DFT results

BLYP predicts that WPtPd2Si4 [Pm] has a cell volume per atom of 16.3 A^3/atom.
SevenNet-l3i5 (machine-learned potential) gives cubic PbTiO₃ (started as Pm-3m) a cell volume per atom of 12.5 A^3/atom. Measurements on PbTiO3 (P4mm) find a volume of 12.67 Å³/atom (158 K, diffraction).
PBE+U predicts that Na5GdO4 [Pmmn] has a total magnetic moment per atom of 0.70 μB/atom.
optB88-vdW predicts that monoclinic WMoTe₄ [P2₁/m] (-2.4% biaxial strain in the (001) plane) has a N(E) within ~0.4 eV of EF of 0.271 states/eV per atom.
DFT (PBEsol) gives orthorhombic TiTaSiGe [Pmm2] a N(E) within ~0.2 eV of EF of 0.494 states/eV per atom.
r2SCAN meta-GGA gives trigonal SiC [P3m1] (-1.5% biaxial strain in the (10-10) plane) a computed lowest direct band-gap energy E_dir of 3.223 eV. In experiments on unstrained SiC (3C, F-43m), the smallest direct gap is 5.8 eV (X5v-X1c critical point transition, assigned with band calculation, reflectivity).
r2SCAN+D3(BJ) gives trigonal Pt₃TeSe₅ [P3m1] (+2.4% biaxial strain in the (0001) plane) an elastic strain energy of 12.70 meV/atom and a mean in-plane stress (negative in compression) of 3.932 GPa.
SevenNet-l3i5 (machine-learned potential) predicts that orthorhombic InAlSb₂ [Pmn2₁] (+1.5% biaxial strain in the (100) plane) (remark: without LO-TO splitting) has an ω_max(Γ) of 252 cm-1.